Computed values

VMn (Pm-3m) by GGA-PBE → density 7.425 g/cm³, mean distance to the nearest neighbour 2.487 Å, lattice constant a 2.872 Å, mean distance from the Mn site to its 8 nearest neighbours 2.487 Å; vs experiment: a = 2.904 Å (powder, X-ray Debye-Scherrer)
spinel Sn3N4 (Fd-3m) by GGA-PBEsol → density 7.406 g/cm³, mean distance to the nearest neighbour 2.122 Å, lattice constant a 9.042 Å, shortest distance from Sn to another atom 2.098 Å; vs experiment: density 7.42 g/cm³ (γ, spinel), a = 9.037 Å (γ, spinel)
tetragonal PrAlO2S (P4/mmm) by GGA-PBE → density 5.541 g/cm³, mean distance to the nearest neighbour 2.178 Å, lattice constant a 3.896 Å, lattice constant c 4.579 Å, mean distance from the Al site to its 4 nearest neighbours 1.948 Å
tetragonal BaSrRuPbO6 (I-4) by GGA-PBE → density 6.955 g/cm³, mean distance to the nearest neighbour 2.146 Å, lattice constant a 5.871 Å, lattice constant c 8.715 Å, mean distance from the Pb site to its 6 nearest neighbours 2.354 Å
β-LiAl (Fd-3m), +0.75% biaxial strain in the (001) plane by GGA-PBEsol → density 1.773 g/cm³, mean distance to the nearest neighbour 2.743 Å, shortest distance from Li to its first shell of neighbours 2.743 Å, longest distance from Li to its first shell of neighbours 2.743 Å, strain normal to the (001) plane -0.840 %; vs experiment: unstrained LiAl (δ, cubic, Fd-3m): density 1.725 g/cm³
orthorhombic Zn3Ge3P4I4 (Imm2) by GGA-PBE → density 4.640 g/cm³, mean distance to the nearest neighbour 2.583 Å, lattice constant a 7.861 Å, lattice constant b 8.026 Å, lattice constant c 11.86 Å, mean distance from the I site to its first shell of neighbours 3.047 Å
fcc Au, biaxially strained by -0.8% in the (001) plane by GGA-PBEsol → density 19.30 g/cm³, mean distance to the nearest neighbour 2.862 Å, shortest distance from Au to its first shell of neighbours 2.862 Å, longest distance from Au to its first shell of neighbours 2.894 Å, strain normal to the (001) plane 1.371 %; vs experiment: unstrained Au (Fm-3m): density 19280 kg/m³ (bulk)
tetragonal Zr2N (P42/mnm) by GGA-PBEsol → density 6.914 g/cm³, mean distance to the nearest neighbour 2.249 Å, lattice constant a 5.368 Å, lattice constant c 3.275 Å, mean distance from the Zr site to its 3 nearest neighbours 2.251 Å
YAlO3 (R32) by GGA-PBE → density 4.677 g/cm³, mean distance to the nearest neighbour 2.025 Å, lattice constant a 5.377 Å, lattice constant c 13.94 Å, mean distance from the Y site to its 6 nearest neighbours 2.278 Å; vs experiment: YAlO3 (orthorhombic, Pnma): density 5.35 g/cm³ (single crystal, undoped)
tetragonal Sr2PbTiO6 (I4/m) by GGA-PBEsol → density 6.658 g/cm³, mean distance to the nearest neighbour 2.096 Å, lattice constant a 5.652 Å, lattice constant c 8.218 Å, mean distance from the Pb site to its 6 nearest neighbours 2.150 Å
rhombohedral LuYAl2O6 (R32) by GGA-PBEsol → density 6.948 g/cm³, mean distance to the nearest neighbour 1.944 Å, lattice constant a 5.231 Å, lattice constant c 12.52 Å, mean distance from the Lu site to its 3 nearest neighbours 2.165 Å
fcc Ni by GGA-PBE → density 8.956 g/cm³, mean distance to the nearest neighbour 2.487 Å, lattice constant a 3.518 Å, mean distance from the Ni site to its 12 nearest neighbours 2.487 Å; vs experiment: density 8.902 g/cm³ (at STP), a = 3.52 Å (cubic, 300 K)
L10 CoNi (P4/mmm) by GGA-PBEsol → density 9.411 g/cm³, mean distance to the nearest neighbour 2.425 Å, lattice constant a 2.425 Å, lattice constant c 3.530 Å, shortest distance from Ni to another atom 2.425 Å
rhombohedral SnCd3Zn3Se7 (R3m) by GGA-PBEsol → density 5.419 g/cm³, mean distance to the nearest neighbour 2.529 Å, lattice constant a 4.133 Å, lattice constant c 74.87 Å, mean distance from the Sn site to its 4 nearest neighbours 2.869 Å
tetragonal LuNbO4 (I41/amd) by GGA-PBEsol → density 6.728 g/cm³, mean distance to the nearest neighbour 1.898 Å, lattice constant a 7.079 Å, lattice constant c 6.537 Å, mean distance from the Nb site to its 4 nearest neighbours 1.839 Å
rhombohedral InBNSb (R3m) by GGA-PBEsol → density 6.354 g/cm³, mean distance to the nearest neighbour 1.885 Å, lattice constant a 3.617 Å, lattice constant c 18.09 Å, mean distance from the Sb site to its 3 nearest neighbours 2.287 Å
monoclinic CoRuGeSi (Pm) by GGA-PBE → density 7.993 g/cm³, mean distance to the nearest neighbour 2.391 Å, lattice constant a 5.676 Å, lattice constant b 3.033 Å, lattice constant c 6.292 Å, β of the conventional cell 90.79 °
PbSn (R-3m) by GGA-PBEsol → density 9.616 g/cm³, mean distance to the nearest neighbour 3.403 Å, lattice constant a 3.403 Å, lattice constant c 16.84 Å, shortest distance from Pb to another atom 3.403 Å
CoNiRuAl (I-4m2) by GGA-PBEsol → density 8.548 g/cm³, mean distance to the nearest neighbour 2.552 Å, lattice constant a 3.609 Å, lattice constant c 7.327 Å, mean distance from the Ru site to its 12 nearest neighbours 2.565 Å
tetragonal Y2CoSn8 (P4/mmm) by GGA-PBE → density 7.262 g/cm³, mean distance to the nearest neighbour 3.051 Å, lattice constant a 4.654 Å, lattice constant c 12.53 Å, mean distance from the Sn site to its first shell of neighbours 3.225 Å
cubic Rb3LiO2 (Pn-3m) by r²SCAN → density 3.578 g/cm³, mean distance to the nearest neighbour 2.813 Å, lattice constant a 6.496 Å, mean distance from the Rb site to its 4 nearest neighbours 2.813 Å
rhombohedral KTe2Se6 (R-3m) by r²SCAN → density 4.073 g/cm³, mean distance to the nearest neighbour 2.705 Å, lattice constant a 9.512 Å, lattice constant c 23.98 Å, mean distance from the K site to its 6 nearest neighbours 3.700 Å
monoclinic InGa5N6 (Cm) by r²SCAN → density 6.272 g/cm³, mean distance to the nearest neighbour 1.961 Å, lattice constant a 11.98 Å, lattice constant b 3.242 Å, lattice constant c 7.737 Å, β of the conventional cell 105.2 °
HfSiO4 (F-43m), -1.5% biaxial strain in the (001) plane by GGA-PBE → density 3.232 g/cm³, mean distance to the nearest neighbour 1.680 Å, shortest distance from Hf to its first shell of neighbours 1.932 Å, longest distance from Hf to its first shell of neighbours 1.932 Å, strain normal to the (001) plane 2.283 %; vs experiment: unstrained HfSiO4 (phase not stated): density 6.97 g/cm³